Simulation summary

According to DFT (PBEsol), rhombohedral AgSmO2 (R-3m, rhombohedral) has an average volume per atom of 14 Å³/atom. At the DFT (PBEsol) level, monoclinic Zr6CN5 (C2/m, monoclinic) (under uniaxial strain of -2% in the [010] direction) shows an average volume per atom of 12 Å³/atom. At the PET-OMat-S (machine-learned potential) level, tetragonal Ti3MnPd4 (P4/mmm, tetragonal) (biaxial ε∥ = -1.6%, (001) plane) shows an average volume per atom of 15 Å³/atom. According to PBEsol+D3(BJ), monoclinic C8H6Se2 (P21/c, monoclinic) (external pressure of 6 GPa) has an average volume per atom of 9 Å³/atom. At the DFT (PBEsol) level, tetragonal BaAl2NbO6 (I-42m, tetragonal) (external pressure of 4 GPa) shows an average volume per atom of 10 Å³/atom. According to N12, rhombohedral In2Ga5PSb6 (R3m, rhombohedral) has an average volume per atom of 29 Å³/atom. According to r²SCAN+D3(BJ), monoclinic C3BrN (P21/m, monoclinic) (external pressure of 3 GPa) has an average volume per atom of 15 Å³/atom. At the r2SCAN meta-GGA level, orthorhombic LaZrAgN (Cmcm, orthorhombic) shows an average volume per atom of 20 Å³/atom. At the PET-OMat-S (machine-learned potential) level, Ni2CuSn (Fm-3m) (+3% uniaxial strain along [110]) shows an average volume per atom of 13 Å³/atom. Measurements on unstrained Ni2CuSn (Fm-3m) find a volume of 13.05 Å³/atom (diffraction). According to HSE06 hybrid DFT, tetragonal W3Si2 (P4/mbm, tetragonal) (biaxial ε∥ = -1%, (001) plane) has an average volume per atom of 14 Å³/atom. At the vdW-DF-cx level, tetragonal Cu2CdO4 (I41/a, tetragonal) shows an average volume per atom of 11 Å³/atom. At the PET-MAD-S 1.6 (machine-learned potential) level, tetragonal Sc4ZrN5 (I4/m, tetragonal) (biaxial ε∥ = -1%, (100) plane) shows an average volume per atom of 11 Å³/atom. At the DFT (PBEsol) level, monoclinic ScHf5N6 (C2/m, monoclinic) (external pressure of 4 GPa) shows an average volume per atom of 11 Å³/atom. At the PET-OMAD-S (machine-learned potential) level, rhombohedral GaAl6Sb4As3 (R3m, rhombohedral) (biaxial ε∥ = -1.5%, (0001) plane) shows an average volume per atom of 26 Å³/atom. At the PET-OMat-S (machine-learned potential) level, trigonal Hf3Si2N (P-3m1, trigonal) (remark: doubtful: it relaxed to a cell whose proportions differ from the given one's by over 8%) shows an average volume per atom of 16 Å³/atom. According to PET-OMAD-S (machine-learned potential), orthorhombic Sr3Al2Ge2 (Immm, orthorhombic) (biaxial ε∥ = -1.5%, (100) plane) has an average volume per atom of 27 Å³/atom.